DFT results

| Compound | Space group | System | observed | Functional | Result |
|---|---|---|---|---|---|
| InGaN2 (indium gallium nitride) | P-4m2 | - | In0.5Ga0.5N (alloy, wurtzite, P63mc): band gap 1.75 eV (film, 295 K, optical absorption) | GW (G0W0 from r2SCAN) | calculated largest eigenvalue gap in the neighborhood of the Fermi level 1.055 eV; calculated gap between the highest occupied and lowest unoccupied levels 1.055 eV |
| BaSr2Mn2Si4O14 | C2 | neutral vacant Mn site (10-fold site), 46-atom supercell | - | DFT-PBEsol | calculated largest eigenvalue gap in the neighborhood of the Fermi level 0.463 eV; calculated gap between the highest occupied and lowest unoccupied levels 0.463 eV |
| TiS2I2 | - | Sb substitutional on S (site 1 of 2) in a sheet, 1/12 substitution | - | optPBE-vdW | calculated largest eigenvalue gap in the neighborhood of the Fermi level 0.653 eV; calculated gap between the highest occupied and lowest unoccupied levels 0.261 eV |
| yttrium disulfide (YS2) | C2/m | La substitutional on Y, 1/8 substitution | - | DFT-r2SCAN | calculated largest eigenvalue gap in the neighborhood of the Fermi level 2.205 eV; calculated gap between the highest occupied and lowest unoccupied levels 2.205 eV |
| Pb8Se3Te5 | P2/m | Bi substitutional on Te (site 1 of 3), 1/10 substitution | - | DFT-r2SCAN | calculated largest eigenvalue gap in the neighborhood of the Fermi level 0.518 eV; calculated gap between the highest occupied and lowest unoccupied levels 0.000 eV |
| Mg4STe3 | Pmm2 | - | - | DFT-HSE06 | calculated largest eigenvalue gap in the neighborhood of the Fermi level 2.641 eV; calculated gap between the highest occupied and lowest unoccupied levels 2.641 eV |
| NaSr3TaO6 (sodium strontium tantalum oxide) | R-3c | neutral Ta antisite on the Na site, 44-atom supercell | - | DFT-HSE06 | calculated largest eigenvalue gap in the neighborhood of the Fermi level 3.177 eV; calculated gap between the highest occupied and lowest unoccupied levels 1.433 eV; net magnetic moment of the simulation cell (spin only) 2 μ_B; maximum local spin moment 0.797 μ_B |
| 8H-SiC | P63mc | Pb substituting for Si (site 2 of 4), 3.12% Pb | undoped SiC (8-layer polytype, P63mc): band gap 2.8 eV (optical) | mTASK | calculated largest eigenvalue gap in the neighborhood of the Fermi level 2.139 eV; calculated gap between the highest occupied and lowest unoccupied levels 2.139 eV |